Simulation summary

## rhombohedral CuLuO2 (R-3m, rhombohedral), (11-20)-oriented surface, 3.4 Å thick
DFT-HSE06 results
theoretical bandgap energy: 3.54 eV

## AgCuHfIn, slab model of the (110) surface, around 14 angstroms thick, outermost silver swapped out for palladium
DFT-HSE06 results
theoretical bandgap energy: 0.00 eV

## tetragonal ordered Mg0.5Cd0.25Zn0.25Se (I-42m, tetragonal), (100)-oriented surface, 5.9 Å thick
WC results
theoretical bandgap energy: 0.96 eV

## AuPdSb2Sn6, slab model of the (100) surface, around 12 Å in thickness, indices relative to the ordered structure's axes, outermost Sn exchanged for In
DFT-HSE06 results
theoretical bandgap energy: 0.00 eV

## cubic AlH6LiRb2 (Fm-3m, cubic), (110)-oriented surface, 5.6 Å thick
DFT (LDA) results
theoretical bandgap energy: 2.13 eV

## Mg4CuIn (C2/c), (010) surface, 12.4 Å film
WC results
theoretical bandgap energy: 0.00 eV

## AlGa2Zr6, slab model of the (10-10) surface, around 13 Å in thickness, indices relative to the ordered structure's axes, outermost Ga exchanged for Si
DFT-HSE06 results
theoretical bandgap energy: 0.00 eV

## monoclinic S3Se2Sn3Te (Cm, monoclinic), two-dimensional (2D) nanosheet, 2-layer stack
DFT (LDA) results
remark: doubtful: the gap is so narrow that the bands may be crossed or inverted
theoretical bandgap energy: 0.02 eV

## Br6Rb2Zr, slab model of the (111) surface, around 12 Å in thickness, indices relative to the ordered structure's axes, outermost Rb exchanged for Cs
vdW-DF3-opt1 results
theoretical bandgap energy: 2.71 eV

## Ti3FeRu5Si3 (Imm2)
DFT-HSE06 results
theoretical bandgap energy: 0.95 eV

## Ga2BN3 (Imm2), (100) surface, 5.9 Å film
DFT-HSE06 results
theoretical bandgap energy: 3.16 eV

## tetragonal BiCsMg (P4/nmm, tetragonal)
DFT-HSE06 results
theoretical bandgap energy: 1.14 eV

## cubic AgMgPtZr (F-43m, cubic), (110)-oriented surface, 9.3 Å thick
DFT-HSE06 results
theoretical bandgap energy: 0.00 eV

## monoclinic Br6InRh (C2, monoclinic), two-dimensional (2D) nanosheet, 1-layer slab
sX-LDA results
theoretical bandgap energy: 3.24 eV

## orthorhombic As2CaPd (Cmcm, orthorhombic)
DFT-HSE06 results
theoretical bandgap energy: 0.00 eV

## monoclinic Ga6S2SeTe3 (Cm, monoclinic), two-dimensional (2D) nanosheet, 2-layer stack
HSE12s results
theoretical bandgap energy: 2.17 eV

## trigonal NiRhRu4 (P3m1, trigonal)
HISS results
theoretical bandgap energy: 0.00 eV

## tetragonal FeNi3 (P4/nmm, tetragonal), (100)-oriented surface, 6.1 Å thick
DFT-HSE06 results
theoretical bandgap energy: 0.00 eV

## monoclinic F8SrY2 (C2, monoclinic), (001)-oriented surface, 10.3 Å thick
HSE12 results
theoretical bandgap energy: 9.14 eV

## monoclinic ordered PtS0.5Se1.5 (Cm, monoclinic), two-dimensional (2D) nanosheet, 1-layer slab
HSE06+D3(BJ) results
theoretical bandgap energy: 1.97 eV

## orthorhombic AuScY2 (Imm2, orthorhombic), (100)-oriented surface, 7.1 Å thick
DFT-PBEsol results
theoretical bandgap energy: 0.00 eV

## orthorhombic BaO2Zn (Pna21, orthorhombic), (100)-oriented surface, 15.8 Å thick
HISS results
theoretical bandgap energy: 3.51 eV

## orthorhombic ordered Hg0.5Zn0.5Te (Pmn21, orthorhombic), (100)-oriented surface, 8.9 Å thick
DFT-HSE06 results
theoretical bandgap energy: 1.82 eV

## hexagonal InLaPd (P-62m, hexagonal)
DFT-PBEsol results
theoretical bandgap energy: 0.00 eV

## HfCoAl2, (001) film, about 13 Å thick (on the ordered crystal's own axes), with Sn for the outermost Al
WC results
theoretical bandgap energy: 0.00 eV

## orthorhombic LaNbO4 (Cmc21, orthorhombic)
DFT-HSE06 results
theoretical bandgap energy: 4.52 eV
experiment: LaNbO4 (monoclinic fergusonite, C2/c): band gap 4.35 eV (powder, UV-vis diffuse reflectance)

## MoCo2Al (P4/mmm)
MS1 results
theoretical bandgap energy: 0.00 eV

## tetragonal Cu2MoSe4 (I-42m, tetragonal), two-dimensional (2D) nanosheet, 2-layer stack
r2SCAN+rVV10 results
theoretical bandgap energy: 1.07 eV

## orthorhombic MgPd4Pt (Cmmm, orthorhombic), (010)-oriented surface, 5.8 Å thick
DFT-PBEsol results
theoretical bandgap energy: 0.00 eV

## orthorhombic As2Si
GW (G0W0@r2SCAN) results
theoretical bandgap energy: 1.66 eV

## orthorhombic Fe5GaGeMn (Amm2, orthorhombic)
HSEsol results
theoretical bandgap energy: 0.00 eV

## tetragonal AgCl2Cs (P4/nmm, tetragonal), (100)-oriented surface, 9.9 Å thick
WC results
theoretical bandgap energy: 2.30 eV
experiment: AgCl2Cs (Cmcm): optical gap 4.38 eV (powder, indirect, microcrystals grown with NaCl additive (Na/Ag = 0.5), Tauc plot)